| compound | space group | system | experimental value | method | remark | result |
|---|---|---|---|---|---|---|
| Mg2PbGeN4 | Pmn2_1 | - | - | DFT-PBEsol | doubtful | static relative permittivity 12.1 |
| La2PtAl3 | R-3m | at 0.5 GPa | - | WC | - | computed bandgap energy 0.00 eV |
| Li2GeSTe2 | P3m1 | - | - | DFT-PBEsol | - | ΔEf -0.54 eV atom⁻¹ |
| K2PbSeSO8 | R3m | - | - | DFT-HSE06 | - | density ρ 4.449 g/cm3; mean nearest-neighbour distance 1.811 Å; cell parameter a 5.659 Å; mean bond length at the S site for 4-fold coordination 1.481 Å; mean bond length at the Se site for 4-fold coordination 1.638 Å |
| rhombohedral V2O3 | - | [0001] axis strained by +2.4%, remaining dimensions unchanged | unstrained V2O3 (R-3c): ordered moment = 1.2 μB (for V) | DFT-r2SCAN | - | density of electronic states g(E) within roughly 0.2 eV on either side of the Fermi level 0.473 states/eV per atom; maximum local spin moment 1.672 μB; E(ε) − E(0) 6.181 meV per atom; stress along the uniaxial loading direction (positive for tension) 8.449 GPa |
| ZnRh2O4 | Fd-3m | - | - | DFT-PBEsol | - | softest optical mode frequency at q = 0 (negative if unstable) 164.3 1/cm; mean phonon thermal conductivity κph at a temperature of 300 K 43.74 W m-1 K-1; directionally averaged lattice thermal conductivity at 300 K without isotope scattering 45.62 W m-1 K-1 |
| Ta2HfMoP4 | P3m1 | - | - | DFT-PBEsol | - | density of electronic states g(E) within roughly 0.2 eV on either side of the Fermi level 0.268 states/eV per atom; shear modulus (VRH average) 126.4 GPa; Hill Young's modulus EH 313.1 GPa; c11 295.4 GPa; c12 108.8 GPa; c13 154.5 GPa |
| Li2ZnBrCl3 | Cm | - | - | PET-OMAD-S+D3(BJ) (machine-learned potential) | - | average volume per atom 21.9 A^3/atom |
| 2H beta-GaSe | - | pressure: 0.5 GPa | GaSe (P63/mmc) at ambient pressure: volume = 24.13 Å³/atom (diffraction) | vdW-DF2 | - | average volume per atom 27.6 A^3/atom |
| Rb3AuBr2 | I4/mmm | - | - | DD-r2SCANH | - | computed lowest direct band-gap energy E_dir 4.883 eV |
| Ag4Zn2Al | I4/mmm | - | - | DFT-r2SCAN | - | average volume per atom 17.2 A^3/atom |
| VCrNi8 | P4/m | -1.2% (001) biaxial strain | - | DFT-HSE06 | - | computed bandgap energy 0.00 eV |
| ordered AlAs0.8Sb0.2 | I-4m2 | - | - | TASK | - | computed bandgap energy 2.04 eV |
| La2VNiO6 | R-3 | - | - | HISS | not the ground state | total magnetic moment per atom 0.30 μB/atom |
| Mg4YSc3Ir2 | Amm2 | - | - | PET-OMAD-S (machine-learned potential) | without LO-TO splitting | ω_max(Γ) 254 1/cm |
| ZrO2 | P4_2/nmc | pressure: 10 GPa | ZrO2 (tetragonal, P42/nmc) at ambient pressure: band gap = 5.8 eV | DFT (LDA) | - | computed bandgap energy 4.02 eV |
| LiTiRhPb | F-43m | - | - | rev-vdW-DF2 | - | average volume per atom 16.1 A^3/atom |
| Ag2Cu3Al2 | C2/m | [001] axis strained by -3%, remaining dimensions unchanged | - | r2SCAN-L | - | density of electronic states g(E) within roughly 0.2 eV on either side of the Fermi level 0.263 states/eV per atom |
| La2Ge2Se | R-3m | pressure: 6 GPa | - | DFT-PBEsol | without LO-TO splitting | ω_max(Γ) 233 1/cm |
| Ca2LaAlN | P4/mmm | at the lattice parameters of Ca2LaInN | - | r2SCAN+SOC | - | density of electronic states g(E) within roughly 0.2 eV on either side of the Fermi level 0.888 states/eV per atom |
| spinel CdAl2O4 | Fd-3m | - | - | mBEEF | - | average volume per atom 10.5 A^3/atom |
| PdAg | P-6m2 | - | - | EAM (force field) | without LO-TO splitting | ω_max(Γ) 189 1/cm |
| Al4PAsSb2 | I-42m | - | - | DFT-r2SCAN | - | average volume per atom 25.3 A^3/atom |
| K2PbGeBr6 | R3 | pressure: 6 GPa | - | DFT-r2SCAN | - | computed lowest direct band-gap energy E_dir 3.174 eV |
| K2LiScI3Br3 | Cm | - | - | DFT-PBEsol | - | average volume per atom 32.3 A^3/atom |
| Cu2HfP2 | P-3m1 | pressure: 8 GPa | - | PET-MAD-S 1.6 (machine-learned potential) | - | average volume per atom 14.4 A^3/atom |
| PbGe7 | I-42m | - | - | PET-OMat-S (machine-learned potential) | - | average volume per atom 26.1 A^3/atom |
| Ti2Mo | Fmmm | - | - | DFT-PBEsol | - | computed bandgap energy 0.00 eV |
| CsNa2BiBr6 | R3 | - | - | DFT-r2SCAN | - | ΔEf -1.58 eV atom⁻¹ |
| Ba3Ga2O6 | I4/mmm | - | - | DFT-PBEsol | without LO-TO splitting | ω_max(Γ) 587 1/cm |
| Ir2NiSi6 | P-3m1 | - | - | DFT (LDA) | - | density of electronic states g(E) within roughly 0.2 eV on either side of the Fermi level 0.240 states/eV per atom |
| 3R-NbSe2 | - | uniaxial strain ∥ [11-20]: -1.5% | - | optB88-vdW | - | softest optical mode frequency at q = 0 (negative if unstable) 126.2 1/cm |